Simulation summary

PET-OMat-S (machine-learned potential) predicts that hcp Rh (at 3 GPa) (remark: without LO-TO splitting) has a highest-frequency Γ mode without LO–TO splitting of 243 cm-1.
DFT-PBE gives h-ScN (P6₃/mmc) an average volume per atom of 14 A^3/atom. Experiment gives ScN (Fm-3m) a volume of 10.94 Å³/atom (diffraction).
AM05 predicts that Mg₂HfTiO₆ (Fm-3m) (remark: doubtful) has a direction-averaged hole mass mh (harmonic mean) of 1.508 mₑ.
LAK gives HfVO₄ (P4/mmm) a magnetic moment of 0.2 μB per atom.
WC predicts that Tl₃AsSe₃ (R3m) (-2% biaxial strain in the (10-10) plane) has a calculated minimum direct band gap of 0.563 eV. As measured, unstrained Tl3AsSe3 (R3m) has a band gap of 1.3 eV.
DFT-r2SCAN gives Hg2PbSnS4 (Cmmm) a ΔEf of -0.3 eV atom⁻¹.
DFT-r2SCAN predicts that Ba₃ZrHf₂O₉ (P4/mmm) has a Hill shear modulus of 106.3 GPa, a Hill-averaged Young's modulus of 263.6 GPa, a C11 of 333.2 GPa, a C12 of 86.20 GPa and a C13 of 86.18 GPa.
DFT-PBEsol predicts that CuS (P42/mmc) has a DOS near EF (about ±0.2 eV) of 0.393 states/eV per atom and an avg. Fermi velocity vF of 6.236 10⁵ m/s.
DFT-PBEsol gives SnGe₂N₄ (Imma) (remark: doubtful) a ΔEf of 0.0 eV atom⁻¹.
PET-OMat-S (machine-learned potential) predicts that TiNi₂In (Fm-3m) has an average volume per atom of 14 A^3/atom.
vdW-DF-cx predicts that S (P3₁21) has a C33 of 121.2 GPa, a C44 of 14.03 GPa, a Poisson's ratio νH in the Hill approximation of 0.257, a polycrystalline longitudinal sound velocity of 3.555 km s⁻¹, a polycrystalline shear wave velocity of 2.033 km s⁻¹ and a θD from the mean sound velocity of 235.2 K. Experiment gives S (Fddd) a Debye temperature of 165 K (for 0 to 10 K). Experiment gives S (amorphous, glassy) a Poisson's ratio of 0.379 (273 K).
HSE06@PBE gives a two-dimensional structure of InTe an ionization energy of 5.8 eV.
LAK predicts that cubic BaTiO₃ has a calculated band gap of 2.2 eV. In the lab, BaTiO3 (Pm-3m) shows a band gap of 3.41 eV (thermal gap from high-temperature equilibrium conductivity (above 600 C), conductivity minimum vs PO2).
BLYP gives MgSn2O5 (Cmcm) (at 5 GPa) (remark: doubtful) a direction-averaged hole mass mh (harmonic mean) of 1.450 mₑ.
RPBE gives Hf2Ta3C5 (R-3m) a DOS near EF (about ±0.2 eV) of 0.257 states/eV per atom.
PET-OMat-S (machine-learned potential) gives Mn₂FeTe₃ (R32) a bulk modulus B0 of 32 GPa.
DFT-r2SCAN gives Zr₃CN₂ (C2/m) a volumetric mass density of 7.006 g/cc, a mean nearest-neighbour distance of 2.300 angstrom, an a-axis lattice constant of 10.35 angstrom, a b lattice parameter of 4.625 angstrom, a unit-cell parameter c of 6.548 angstrom and a conventional unit-cell parameter β of 108.4 deg.
MACE-MPA-0+D3(BJ) (machine-learned potential) predicts that ScLuO₃ (C2/m) has a ΔEf of -3.8 eV atom⁻¹.
WC gives wurtzite AlSb (+1% biaxial strain in the (11-20) plane) an E_strain of 2.010 meV atom⁻¹ and a mean in-plane normal stress in the tension-positive convention of 1.072 GPa.
DFT-PBEsol predicts that MnFe3 (Pm-3m) (remark: doubtful) has a DOS near EF (about ±0.2 eV) of 0.942 states/eV per atom, an avg. Fermi velocity vF of 3.023 10⁵ m/s, a spin polarization P close to the Fermi level of -34.57 % and a largest single-site spin moment (m_max) of 2.224 Bohr magnetons.
AM05 gives V₅B₂Si (I4/mcm) a DOS near EF (about ±0.4 eV) of 0.464 states/eV per atom.
PET-MAD-S 1.6 (machine-learned potential) predicts that CuAgCl₂ (P4/mmm) has a Hill shear modulus of 5.42 GPa, a Hill-averaged Young's modulus of 15.72 GPa, a C11 of 59.67 GPa, a C12 of 52.82 GPa, a C13 of 46.43 GPa and a C33 of 68.18 GPa.
DFT (LDA) gives Co₃PdTe₄ (P2/m) (-3.6% biaxial strain in the (100) plane) (remark: doubtful) a calculated band gap of 0.0 eV.
DFT-r2SCAN predicts that Pt₃NiAl₄ (R3) (+1% biaxial strain in the (0001) plane, other dimensions held) has a wavenumber of the lowest-lying optical phonon at the Brillouin zone centre (negative if imaginary) of 92.87 cm-1.